Computed values

At the r²SCAN level, the (010) face of PrPt (Cmcm) (Pr-terminated, with Pt beneath) shows a tensile surface stress averaged over directions of 1.7 N/m.
At the r2SCAN+rVV10 level, HgCdAsBr (Pmma) shows an exfoliation energy of 22.8 meV/Å², an exfoliation energy of 73 meV/atom and a layer ionisation energy of 5.80 eV.
At the r2SCAN+rVV10 level, a dilute Rh solute in LaScSb (I4/mmm) (remark: it replaces Sb) shows a heat of solution at saturation of 0.94 eV and a change of volume of -9.9 Å³ per solute atom.
At the r²SCAN level, vacancy-mediated indium diffusion on the gallium sublattice in GaN (P6_3mc) (wurtzite, q=-3) shows a migration barrier (within the (0 0 1) plane) of 2.13 eV, a top of the highest hop in which the guest moves of 1.34 eV and a upper bound on the migration barrier (in all three dimensions) of 2.28 eV.
At the r²SCAN level, the (10-10) surface of CaAl2Ge2O8 (P-3) (ending in half a plane of CaO2 over AlGeO, from the bulk band edges) shows an ionization potential of 7.22 eV.
At the r2SCAN+rVV10 with HSE06 band edges level, Si_i in chalcopyrite ZnSiSb2 shows a zero phonon line (hole capture at charge -1) of 0.74 eV and a relaxation energy (hole capture at charge -1) of 0.47 eV.
At the r2SCAN with HSE06 band edges level, Cl_O in thoreaulite (SnTa2O6) (frac. coords [0.07, 0.08, 0.59], Wyckoff symbol 8f) shows a zero phonon line (hole capture at charge 0) of 2.56 eV, a relaxation energy (hole capture at charge 0) of 0.81 eV, a mean phonon energy (hole capture at charge 0) of 74 meV, a lower bound on the Huang Rhys factor (hole capture at charge 0) of 10.9, a classical barrier to nonradiative capture (hole capture at charge 0) of 0.95 eV and an emission peak if radiative (hole capture at charge 0) of 1.75 eV.
Measurements on Si3N4 (P63/m) find a volume of 10.42 Å³/atom (diffraction). At the r²SCAN level, γ-Si3N4 shows a volume of 8.2 Å³ per atom.
At the r²SCAN level, the (001) face of SrNiGe3 (I4mm) (Sr-terminated, with Ge beneath) shows a work function of 2.23 eV.
According to r2SCAN with HSE06 band edges, Yb_In in wolframite InNbO4 has a transition level above valence band (0/-1) of 3.87 eV and a transition level below conduction band (0/-1) of 0.93 eV.
According to r2SCAN+U, a random solid solution of LaVxSc1−xO3 (x = 0.875) (P2_1/c) has an energy of formation of -3.34 eV per atom.
According to r²SCAN, a dilute Cu solute in TbRhZn (Pnma) (remark: it replaces Rh) has a heat of solution at saturation of 0.00 eV and a change of volume of 0.1 Å³ per solute atom.